DFT results

r2SCAN meta-GGA run on ZnHfO3 (R-3), at 6 GPa (remark: doubtful) finished: orientationally averaged effective hole mass (harmonic average) = 1.590 m₀
EV93 run on CdMnMg2SeTe3 (Pm), lattice parameters set to Mg2CdHgSeTe3 values finished: electron effective mass m* = 2.42 m₀
MS2 run on GaAgSe2 (P3m1), lattice parameters set to AgGaS2 values finished: calculated minimum vertical band gap = 0.828 eV [experimental value: unstrained GaAgSe2 (I-42d): band gap = 1.83 eV (direct)]
r²SCAN+D3(BJ)-ATM run on ZrTi5C4 (P3m1) finished: mean atomic volume = 12.7 Å3/atom
DFT (PBEsol) run on SnCdGePAs (P1) finished: bulk modulus B_0 = 59 GPa
BEEF-vdW run on CoFe6Mn (Pmm2) finished: calculated energy gap = 0.00 eV
r2SCAN meta-GGA run on Lu3CP (Cmcm) finished: calculated energy gap = 0.00 eV
r2SCAN meta-GGA run on YPd2Bi (P4/mmm), P4/mmm order with 67% unlike pairs finished: total-energy difference E − E(ordered Fm-3m) = 96.51 meV/atom
r2SCAN meta-GGA run on Ga4SbP3 (P63mc) finished: bulk modulus B_0 = 77 GPa
DFT (PBEsol) run on D03 GaFe3 finished: unit-cell parameter a = 5.666 Å, density = 8.663 g/cc, average nearest-neighbor distance = 2.454 Å [experimental value: a = 5.812 Å]
MACE-MPA-0 (machine-learned potential) run on Ni4TiZrHfAs3P (Pm), (001) plane strained biaxially by -1% finished: mean atomic volume = 15.2 Å3/atom
SCAN+rVV10 run on Al3Pd7 (C2/m) finished: electronic DOS in a window of about ±0.2 eV centered on the Fermi energy = 0.292 states/eV per atom